Simulation summary

At the GGA-PBE level, a (100) slab of ordered PtGe0.5Si0.5 (Pmn2_1) (thickness t = 3.6 Å) (remark: doubtful: it includes the strain energy of another functional's geometry) shows a γ_surf of 0.97 J/m2.
At the GGA-PBE level, Nb_W (site 2 of 2) in tungsten mononitride (P6_3/mmc) (1 out of 16) shows an a of 2.861 angstrom, a c lattice constant of 11.63 angstrom, a mean distance between the dopant and its 6 nearest neighbours of 2.258 angstrom and a relative change in volume per atom of 0.305 %.
According to SevenNet-0 (machine-learned potential), a neutral Hf-on-Zr antisite in a sheet of HfZrSnSe6 (36-atom cell, from the pure elements) has a formation energy E_f of -0.05 eV.
At the r²SCAN level, AgHgAsS3 (Cc) shows an a of 6.701 angstrom, a lattice parameter b of 11.34 angstrom and a c lattice constant of 7.846 angstrom. Experimentally, AgHgAsS3 (Cc) has a = 6.643, c = 7.732 Å (X-ray diffraction, on the paper's own axes).
At the r²SCAN level, ordered Ga0.5Al0.5Bi (P3m1) shows a heat of formation of 0.00 eV atom⁻¹.
According to GGA-PBE, a (010) slab of PdAuSn8 (C222) (thickness t = 17.6 Å) has a workfunction of 3.99 eV.
According to r²SCAN, Sn2Si3GeN8 (Pm) has a Γ-point frequency of the computational cell's topmost phonon branch of 1014 cm⁻¹ and a ΔE_mix vs. Pm SnGe2N4 and Pm SnSi2N4 of -13.89 meV atom⁻¹.
At the GGA-PBE level, neutral Vac_Zn (site 2 of 2) in MnZn3 (P4/mmm) (cell size N_atoms = 32) shows a N(E) within ~0.4 eV of EF of 0.491 states/eV per atom, a spin polarization near the Fermi level of -3.89 %, a total magnetic moment per cell of 0.375 μ_B and a largest atomic spin magnetic moment of 3.056 μ_B.
At the DFT-LDA level, a two-dimensional (2D) nanosheet of PbSn2O3 (Pmmn) (2 layers thick) shows an ionisation energy of 4.73 eV.
At the DFT-LDA level, a (110)-oriented film of lithium aluminide (~11 Å thick) shows a N(E) within ~0.2 eV of EF of 0.238 states/eV per atom.
At the PET-OMat-S (machine-learned potential) level, TaNbAsP (Imm2) shows a lowest zone-center optical phonon frequency (negative if imaginary) of 134.8 cm⁻¹.
At the GGA-PBE level, neutral Vac_Cr in a sheet of chromium silicon tritelluride (cell size N_atoms = 30) (remark: doubtful: the moment doesn't fit the electron count, so bands are partly filled on this k-mesh) shows a total magnetic moment per cell of 13.03 μ_B and a largest atomic spin magnetic moment of 3.151 μ_B.